At the r2SCAN level, interstitial Ni (Ni_i) in β-gallium sesquiselenide shows an interstitial nickel binding energy of -0.92 eV, a relaxation volume Ω_rel of an interstitial nickel atom of 2.7 Å^3 and a total magnetic moment of the cell with one extra Ni atom relative to the pristine cell of 0.00 μB. According to HSE06, BaBiSe3 (P212121) has a calculated Eg^dir of 1.52 eV. According to the study of adsorption in HSE06 (starting from r2SCAN's structures), the (10-11) surface of HfRuGa (P-62m) has a hybrid-DFT (HSE06) adsorption energy for *H of -1.148 eV. At the HSE06 with spin-orbit coupling where it matters, at 300 K level, grossite monocalcium dialuminate shows a conduction-band DOS effective mass from HSE06 of 0.43 mₑ. According to r2SCAN, chalcopyrite BeGeAs2 has an E_form of -0.24 eV/atom. According to HSEsol, Sn4MgPb11Te16 (Cm) has an average volume per atom of 32.4 Å^3/atom. At the r2SCAN level, MgCu4Sn-type Ni4MgY (remark: the magnetic order is undecided) shows a net magnetization of 0.08 μB per atom. At the the study of doping limits (r2SCAN, against HSE06's band edges) level, ZnLa2BaO5 (I4/mcm) shows a p-type Fermi-level pinning energy above the valence-band maximum of 0.92 eV. At the r2SCAN level, NiFeV6 (Pm-3) shows a maximum on-site magnetic moment of 1.48 μB, a μ_0M_s of 0.00 T, an absolute spin polarisation at the Fermi level of 0.00 % and a ferromagnetic stabilization energy relative to the lowest competing magnetic order of -9 meV per magnetic atom. According to r2SCAN+rVV10, TiSn2O6 (P-421m) has a bulk modulus K of 220 GPa. According to r2SCAN, BaSbF5 (Pbcm) has an average volume per atom of 17.6 Å^3/atom. As measured, BaSbF5 (Pbcm) has a volume of 17.44 Å³/atom (diffraction). At the r2SCAN level, HgP (R-3m) (remark: with spin-orbit coupling) shows an energy above the convex hull of competing phases of 59 meV/atom.